First-principles data

rhombohedral bismuth iron aluminum oxide (Bi2FeAlO6) [R3] / SCAN (remark: not the ground state; doubtful) / hole mass (harmonic mean over directions): 1.973 m_e
In2GaN3 [P3m1], -3% biaxial strain in the (0001) plane / PET-OMat-S (machine-learned potential) / volume: 14.0 Å³/atom
CaSi2 [P4132] / DFT-PBEsol / volume: 21.0 Å³/atom; vs measured: CaSi2 (P-3m1): volume = 22.25 Å³/atom (diffraction)
Ag3Cu4Al3 [P3m1], +3% biaxial strain in the (0001) plane / DFT (r2SCAN) / volume: 14.9 Å³/atom